Calculated properties

compound	symmetry	system	functional	remark	result	lab value
ordered In0.25Ga0.125Al0.625N	Cm, monoclinic	-	rMS-RPBEl	-	calculated widest gap near the Fermi level 2.048 eV; calculated gap between filled and empty levels 2.048 eV	-
BiAsSe3	-	neutral Se vacancy (next to 3 Bi) in a sheet, 45-atom cell	HSE	-	calculated widest gap near the Fermi level 0.857 eV; calculated gap between filled and empty levels 0.857 eV	-
SnSr2O4	Pbam, orthorhombic	neutral Sn vacancy, 28 atoms/cell	HSE	-	calculated widest gap near the Fermi level 1.597 eV; calculated gap between filled and empty levels 1.466 eV; net spin moment of the cell 4 μB; largest spin moment on one atom 0.895 μB	undoped SnSr2O4 (Cmce): optical gap 4.6 eV (roughly, at an unstated temperature, by optical absorption)
Ga4NP3	R3m, rhombohedral	-	LC-ωPBE	-	calculated widest gap near the Fermi level 4.875 eV; calculated gap between filled and empty levels 4.875 eV	-
M-type TaLuO4	-	Al-for-Ta substitution, 1 out of 4	OFR2	-	calculated widest gap near the Fermi level 3.541 eV; calculated gap between filled and empty levels 0.366 eV	-
ordered WS1.5Se0.5	P1, triclinic	P-for-S substitution (site 2 of 3), 1 out of 18	HSE06+D3(BJ)	-	calculated widest gap near the Fermi level 1.002 eV; calculated gap between filled and empty levels 0.000 eV	-
Ga4In3P7	R3m, rhombohedral	-	optPBE-vdW	-	calculated widest gap near the Fermi level 0.732 eV; calculated gap between filled and empty levels 0.732 eV	-
Ag2Al2S3Te	C2	As substituting for S (site 1 of 2), 1 in 12	BLYP	-	calculated widest gap near the Fermi level 1.017 eV; calculated gap between filled and empty levels 0.000 eV	-
Cd6S5Se	P2/m, monoclinic	-	HSE	-	calculated widest gap near the Fermi level 0.844 eV; calculated gap between filled and empty levels 0.844 eV	-
MnBaP2O7	P-1, triclinic	-	HSE	-	calculated widest gap near the Fermi level 5.154 eV; calculated gap between filled and empty levels 5.154 eV; largest spin moment on one atom 4.394 μB	-
RbKPtTe2	Imm2	neutral Rb vacancy, 40-atom cell	GGA-PBEsol	-	calculated widest gap near the Fermi level 0.795 eV; calculated gap between filled and empty levels 0.000 eV	-
ZnLiRbO2	C2/m, monoclinic	Au-for-Zn substitution, 1 out of 6	HSE	doubtful	calculated widest gap near the Fermi level 1.736 eV	-
ZrY2MgO6	P21/c, monoclinic	neutral O vacancy (site 2 of 3), 40 atoms/cell	DD-RSH-CAM	-	calculated widest gap near the Fermi level 4.136 eV; calculated gap between filled and empty levels 3.151 eV	-
In2Al4AsSb5	P1	neutral Al vacancy (site 4 of 4), 24-atom cell	HSE	-	calculated widest gap near the Fermi level 0.461 eV; calculated gap between filled and empty levels 0.000 eV	-
ordered Sc0.375Ga0.375Al0.25N	C2/m, monoclinic	-	HSE	-	calculated widest gap near the Fermi level 3.051 eV; calculated gap between filled and empty levels 3.051 eV	-
AgAlS2	P3m1	Pb substituting for Al, 1 in 9	HSE	-	calculated widest gap near the Fermi level 1.457 eV; calculated gap between filled and empty levels 0.000 eV	undoped AgAlS2 (I-42d): band gap 3.13 eV (single crystal, room-temperature gap)
ordered CdS0.4Se0.4Te0.2	Cm, monoclinic	Sb-for-Te substitution, 1 out of 4	HSE	doubtful	calculated widest gap near the Fermi level 0.562 eV	-
K3TeH	Pm-3m, cubic	neutral native H interstitial, 40 atoms/cell	HSE	-	calculated widest gap near the Fermi level 2.071 eV; calculated gap between filled and empty levels 0.000 eV	-
andalusite (Al2SiO5)	-	Ga-for-Si substitution, 1 out of 4	HSE	-	calculated widest gap near the Fermi level 3.979 eV; calculated gap between filled and empty levels 2.555 eV; net spin moment of the cell 1 μB; largest spin moment on one atom 0.597 μB	undoped Al2SiO5 (andalusite, Pnnm): band gap 9.2 eV (300 K, normal-incidence specular reflectance)
CdCu2SiS4	Pmn21, orthorhombic	Au-for-Si substitution, 1 out of 4	r2SCAN+rVV10	-	calculated widest gap near the Fermi level 1.205 eV; calculated gap between filled and empty levels 0.000 eV	undoped CdCu2SiS4 (orthorhombic, Pmn21): band gap 2.45 eV
TlKCl2	P4/mmm, tetragonal	neutral Cl vacancy, 32 atoms/cell	HSE	-	calculated widest gap near the Fermi level 2.801 eV; calculated gap between filled and empty levels 0.000 eV	-
ordered In0.375Ga0.125Al0.5N	P-4, tetragonal	neutral Ga antisite on the In site (site 2 of 2), 32 atoms/cell	HSE	-	calculated widest gap near the Fermi level 2.969 eV; calculated gap between filled and empty levels 2.969 eV	-
Pb3SeTe2	P-1	neutral Pb vacancy (next to 3 Se and 3 Te), 24-atom cell	HSE	-	calculated widest gap near the Fermi level 0.940 eV; calculated gap between filled and empty levels 0.000 eV	-
YInO3	P63cm	-	HSE	-	calculated widest gap near the Fermi level 3.570 eV; calculated gap between filled and empty levels 3.570 eV	band gap 3.8 eV (powder, diffuse reflectance edge)